DFT results

NaCu2AsTe4 [#121] by hybrid DFT (HSE06) (remark: without LO-TO splitting) → top optical phonon 229 cm⁻¹
γ′-Ni3Al, biaxial ε∥ = -0.8%, (001) plane by hybrid DFT (HSE06) (remark: without LO-TO splitting) → top optical phonon 340 cm⁻¹
WReSSe3 [#31] by r2SCAN+rVV10 (remark: without LO-TO splitting) → top optical phonon 392 cm⁻¹
InAl4P5 [#44], sheared by +2.25% between the [100] and [001] axes by DFT (r2SCAN) (remark: without LO-TO splitting) → top optical phonon 452 cm⁻¹
Sc3ZnC [#221] by PET-OMAD-S (machine-learned potential) (remark: without LO-TO splitting) → top optical phonon 434 cm⁻¹
NbCoGa2 [#123], under uniaxial strain of -1% in the [100] direction by MACE-MPA-0 (machine-learned potential) (remark: without LO-TO splitting) → top optical phonon 229 cm⁻¹
BaPt4Cd [#216], biaxial ε∥ = +1%, (001) plane by DFT (r2SCAN) (remark: without LO-TO splitting) → top optical phonon 192 cm⁻¹
Be2CdHgSe4 [#82] by DFT (r2SCAN) (remark: without LO-TO splitting) → top optical phonon 487 cm⁻¹
Si4GeSn3 [Cm], -3% uniaxial strain along [100], other dimensions held by DFT (PBEsol) (remark: without LO-TO splitting) → top optical phonon 433 cm⁻¹
CsNa2ScP2O8 [#164] by DFT (PBEsol) (remark: without LO-TO splitting) → top optical phonon 1154 cm⁻¹
Y4ZnSi3 [#123] by DFT (PBEsol) (remark: without LO-TO splitting) → top optical phonon 296 cm⁻¹
SiC [Cmmm], at 6 GPa by r2SCAN+D3(BJ) (remark: doubtful: the k-mesh, or the interpolation on it, may be too coarse; without LO-TO splitting) → top optical phonon 1473 cm⁻¹ [measured: SiC (3-layer polytype, F-43m) at ambient pressure: highest zone-centre phonon 795 cm⁻¹ (Raman)]
AlW2C2 [Immm] by DFT (PBEsol) (remark: without LO-TO splitting) → top optical phonon 712 cm⁻¹
AlPS4 [#82] by DFT (PBEsol) (remark: without LO-TO splitting) → top optical phonon 543 cm⁻¹
CoNiAg4 [#123] by hybrid DFT (HSE06) (remark: doubtful; without LO-TO splitting) → top optical phonon 187 cm⁻¹
Ta3Cu2 [#139] by BEEF-vdW (remark: without LO-TO splitting) → top optical phonon 192 cm⁻¹
Mg2SeTe [I-42d], -0.75% biaxial strain in the (100) plane by DFT (r2SCAN) (remark: without LO-TO splitting) → top optical phonon 306 cm⁻¹
Fe2CrCSn [P4/mmm], -1.5% uniaxial strain along [001] by DFT (PBEsol) (remark: without LO-TO splitting) → top optical phonon 703 cm⁻¹
Hf2SnNbO8 [#35] by DFT (PBEsol) (remark: without LO-TO splitting) → top optical phonon 751 cm⁻¹
BaPbSe2 [P4/mmm] by DFT (PBEsol) (remark: without LO-TO splitting) → top optical phonon 155 cm⁻¹
Lu2Pd2Ge [Immm] by MACE-MPA-0 (machine-learned potential) (remark: without LO-TO splitting) → top optical phonon 202 cm⁻¹
InGaPBi [P3m1], on the lattice of InGaPSb by DFT (r2SCAN) (remark: without LO-TO splitting) → top optical phonon 342 cm⁻¹
Cu5InTe [#123] by hybrid DFT (HSE06) (remark: without LO-TO splitting) → top optical phonon 179 cm⁻¹
VRuO4 [#65], lattice parameters set to TaRuO4 values by hybrid DFT (HSE06) (remark: without LO-TO splitting) → top optical phonon 598 cm⁻¹